Computed values

Q: What does DFT-PBE give for NiCo$_{2}$B (space group #62)?
A: The energy of formation is -0.19 eV/atom.

Task: estimate the DFT-PBEsol result for Al$_{3}$CuIrMo$_{3}$ (space group #156) (ε$_{biax}$ = +1% in the (0001) plane).
Answer: density of states within about 0.2 eV of the Fermi level 0.538 states/eV per atom, energy relative to the unstrained cell 3.140 meV/atom and mean in-plane stress, positive in tension 3.287 GPa

Task: estimate the DFT (LDA) result for NbCrCSi (space group Pmm2).
Answer: density of states within about 0.2 eV of the Fermi level 0.662 states/eV per atom and mean Fermi velocity 2.407 10⁵ m/s

Task: estimate the PBE+D3(BJ) result for MoWS$_{2}$Te$_{2}$ (space group #187).
Answer: volume 20.4 Å³/atom

Q: What does DFT (LDA) give for GeBeSeTe (space group #187)?
A: The density of states within about 0.2 eV of the Fermi level is 0.197 states/eV per atom.

Task: estimate the DFT-PBE result for carborundum (SiC) (space group #160).
Answer: density of states within about 0.2 eV of the Fermi level 0.159 states/eV per atom

Q: What does DFT-PBEsol give for MoReO$_{6}$ (space group #123)?
A: The density of states within about 0.2 eV of the Fermi level is 0.158 states/eV per atom.

Q: What does DFT-PBEsol give for IrCo2 (space group P-3m1) (+1.6% biaxial strain in the (0001) plane, other dimensions held)?
A: The density of states within about 0.2 eV of the Fermi level is 1.004 states/eV per atom, the spin polarisation near the Fermi level is -21.45 %, the largest spin moment on one atom is 1.681 μB, the energy relative to the unstrained cell is 12.43 meV/atom and the mean in-plane stress, positive in tension is 10.14 GPa.

Q: What does DFT-PBE give for MgZnO2 (space group R-3m)?
A: The lowest optical phonon at the zone centre (negative if imaginary) is 151.6 cm⁻¹ and the mean electronic relative permittivity is 4.066.

Task: estimate the PBE+D3(BJ) result for InS (space group P63/mmc) (remark: doubtful).
Answer: mean electronic relative permittivity 6.974 and long-wavelength refractive index (mean over directions) 2.641

Q: What does PBEsol+D3(BJ) give for In4AlP5 (space group Cm) (-1.5% uniaxial strain along [010])?
A: The hole mass (harmonic mean over directions) is 0.194 m_e.

Task: estimate the DFT-PBE result for germanium oxide (GeO$_{2}$) (space group #20).
Answer: energy of formation -1.54 eV/atom
In the lab, GeO2 (phase not stated) shows a formation enthalpy of -580 kJ/mol (298 K).

Q: What does SevenNet-0 (machine-learned potential) give for Si$_{5}$CGe$_{4}$ (space group #160) (ε$_{biax}$ = +3% in the (0001) plane, all other strains zero)?
A: The energy relative to the unstrained cell is 13.54 meV/atom and the mean in-plane stress, positive in tension is 3.645 GPa.

Q: What does DFT-PBE give for FeMnGe$_{2}$ (space group #4) (ε = +1.6% along [100], all other strain components zero)?
A: The net moment is 0.80 μB/atom.

Q: What does hybrid DFT (HSE06) give for Pb2FeTaO6 (space group Pmm2) (remark: not the ground state)?
A: The largest spin moment on one atom is 4.024 μB.
In the lab, Pb2FeTaO6 (alloy, R3m) shows an ordered moment of 3.08 μB (for Fe, 10 K, neutron powder diffraction).

Q: What does DFT-PBEsol give for Ga3BP4 (space group R3m)?
A: The calculated band gap is 0.68 eV.

Task: estimate the PET-OMat-S (machine-learned potential) result for HgMg$_{5}$Se$_{5}$Te (space group #156).
Answer: elastic constant C44 12.41 GPa

Q: What does hybrid DFT (HSE06) give for CoCdCr4O8 (space group F-43m) (on the lattice of CoZnCr4O8)?
A: The largest spin moment on one atom is 2.903 μB.

Task: estimate the vdW-DF-cx result for IrRu$_{3}$ (space group #164) (ε$_{biax}$ = +2% in the (11-20) plane, all other strains zero).
Answer: density of states within about 0.2 eV of the Fermi level 0.902 states/eV per atom

Q: What does SevenNet-l3i5 (machine-learned potential) give for InTi2S4I (space group P4/mmm)?
A: The volume is 27.0 Å³/atom.

Q: What does GW (G0W0@PBE) give for HfZrO4 (space group Cmmm) (-3% biaxial strain in the (001) plane)?
A: The calculated smallest direct gap is 5.454 eV.

Q: What does DFT (r2SCAN) give for Bi$_{4}$Pd$_{4}$SrBa (space group #12) (remark: doubtful: it includes the strain energy of another functional's geometry)?
A: The energy of formation is -0.65 eV/atom.

Task: estimate the PW91 result for NBT (NaBiTi$_{2}$O$_{6}$) (space group #99) (remark: doubtful: it includes the strain energy of another functional's geometry).
Answer: energy of formation -2.46 eV/atom

Q: What does DFT-PBE give for ZrTi$_{2}$PbO$_{6}$ (space group #121)?
A: The density of states within about 0.2 eV of the Fermi level is 0.537 states/eV per atom, the spin polarisation near the Fermi level is 36.92 % and the largest spin moment on one atom is 0.371 μB.

Q: What does SevenNet-0 (machine-learned potential) give for VHfO$_{4}$ (space group #7) (ε$_{biax}$ = +1.5% in the (010) plane)?
A: The energy relative to the unstrained cell is 3.428 meV/atom and the mean in-plane stress, positive in tension is 3.328 GPa.

Task: estimate the DFT-PBEsol result for Al$_{2}$GaInP$_{4}$ (space group #6) (ε = +1.5% along [010], all other strain components zero).
Answer: calculated smallest direct gap 1.361 eV

Task: estimate the RPBE result for TiMoN (space group #31) (remark: doubtful: it includes the strain energy of another functional's geometry).
Answer: energy of formation -0.78 eV/atom

Task: estimate the MACE-MPA-0 (machine-learned potential) result for Ti$_{2}$CaPbO$_{6}$ (space group #121).
Answer: volume 12.1 Å³/atom

Q: What does HSE06+D4 give for an isolated sheet of InBiTe$_{3}$?
A: The calculated band gap is 1.04 eV.

Q: What does PET-OMat-S+D3(BJ) (machine-learned potential) give for GaBiSeTe$_{2}$ (space group #160)?
A: The lowest optical phonon at the zone centre (negative if imaginary) is 27.14 cm⁻¹.

Task: estimate the DFT-PBEsol result for Al$_{4}$AsSb$_{3}$ (space group #121) (ε$_{biax}$ = +2.4% in the (001) plane, all other strains zero) (remark: doubtful).
Answer: static permittivity 13.8

Q: What does PET-OMat-S (machine-learned potential) give for Pt$_{2}$WSi$_{3}$ (space group #26)?
A: The lowest optical phonon at the zone centre (negative if imaginary) is 46.44 cm⁻¹.